First-principles data

According to DFT-r2SCAN, SrNi2F6 (R32, rhombohedral) has a crystallographic density D_x of 4.42 g cm⁻³ and a cohesive energy of 4.68 eV per atom.
At the DFT-r2SCAN level, SrEuNb2O6 (Cmmm) (remark: the magnetic order is undecided) shows a total magnetic moment per atom of 0.70 μB/atom.
At the DFT-PBE level, YBiTe3 (R3m, rhombohedral) shows a computed smallest direct band-gap energy E_g,dir of 1.14 eV.
At the DFT-r2SCAN level, YbMgSi (Pnma, orthorhombic) shows a bulk modulus of 58 GPa.
According to DFT-r2SCAN, NaLiS (P-62m, hexagonal) has a crystallographic density D_x of 2.00 g cm⁻³, an E_compound − E_competing phases of 42 meV/atom and a cohesive energy of 3.23 eV per atom.
At the a learned potential, on slabs that it relaxed and DFT didn't level, KCaBi (Pnma) shows an area-weighted surface energy of the Wulff shape (MLIP-relaxed slabs, no DFT relaxation) of 0.47 J/m², an area fraction of the dominant facet family in the Wulff shape (MLIP-relaxed slabs, no DFT relaxation) of 28 %, a flatness of the equilibrium crystal shape from slabs relaxed with a machine-learning potential rather than DFT of 1.01, an elongation of the Wulff construction from slabs optimized with a machine learning interatomic potential but not with DFT of 1.2 and a sphericity of the equilibrium crystal shape from slabs relaxed with a machine-learning potential rather than DFT of 0.92.
At the r²SCAN+rVV10 level, KMoO2(AsO4) (C2/c, monoclinic) shows a crystallographic density D_x of 3.83 g cm⁻³, an E_compound − E_competing phases of 50 meV/atom and a cohesive energy of 4.88 eV per atom.
At the DFT-r2SCAN level, Ba3BiMn3N3 (Fmmm, orthorhombic) shows a maximum local magnetic moment of 3.44 μ_B, a magnetization of 0.00 T and a min(E_non-FM) − E_FM of -749 meV per magnetic atom.
According to r²SCAN+rVV10, Na2BaSe2 (Pnma, orthorhombic) has a formation energy from the elements of -1.59 eV per atom.
According to DFT-r2SCAN, TiBeB (P63/mmc, hexagonal) has an atomic volume of 9.7 Å³ per atom.
At the r²SCAN+U fit to orders level, MoF3 (Pm-3m) (transition: Néel) shows a Néel temperature in the mean-field approximation from a fit to the energies of magnetic configurations of 355 K, a Weiss constant from a fit to ordered spin states of -362 K, a spin-wave bandwidth from exchange constants fitted to magnetic orderings of 61 meV and a magnon velocity from energy mapping of 21.8 km s⁻¹.
According to DFT-r2SCAN, B4C3 (P63/m, hexagonal) has an atomic volume of 7.8 Å³ per atom.
At the r²SCAN+rVV10 level, Cs2In2Br5Cl (I4mm, tetragonal) shows an atomic volume of 36.2 Å³ per atom.
At the DFT-r2SCAN level, CsCu2Sc3Te6 (C2/m, monoclinic) shows an atomic volume of 29.7 Å³ per atom.
According to r²SCAN+U, VO (R-3m, rhombohedral) has a crystallographic density D_x of 5.53 g cm⁻³ and an E_compound − E_competing phases of 34 meV/atom. Experiment gives VO (cubic, defect NaCl type, Fm-3m) a density of 5.76 g/cm³.
At the DFT-r2SCAN level, CsCN (R3m, rhombohedral) shows a crystallographic density D_x of 3.46 g cm⁻³, an E_compound − E_competing phases of 89 meV/atom and a cohesive energy of 4.74 eV per atom. As measured, CsCN (cubic, Pm-3m) has a density of 3.34 g/cm³ (298 K).
According to PBE0, PbCd2F6 (Immm, orthorhombic) has a computed band gap of 5.50 eV.
According to DFT-r2SCAN, GdPt8Sn (Amm2, orthorhombic) has a formation energy from the elements of -0.53 eV per atom.
At the DFT-r2SCAN level, Rb2KAu7 (Cmmm, orthorhombic) shows a computed band gap of 0.00 eV.
At the DFT-PBE level, NbIr3 (Pm-3m, cubic) shows an atomic volume of 15.1 Å³ per atom. When NbIr3 (Pm-3m) is measured, the volume is 14.72 Å³/atom (diffraction).
According to DFT-r2SCAN, K4V2O7 (P-1, triclinic) has a computed smallest direct band-gap energy E_g,dir of 3.94 eV.
At the DFT-r2SCAN level, BaPbTi2O6 (P4mm, tetragonal) shows a crystallographic density D_x of 6.99 g cm⁻³, an E_compound − E_competing phases of 14 meV/atom and a cohesive energy of 6.09 eV per atom.
According to DFT-PBE, Hf2Co (I4/mcm) has a crystallographic density D_x of 12.74 g cm⁻³, a cohesive energy of 6.24 eV per atom and a density of states at the Fermi energy of 1.09 per eV per atom.
At the DFT-HSE06 level, HBr2 (P21/c) shows a computed band gap of 3.13 eV.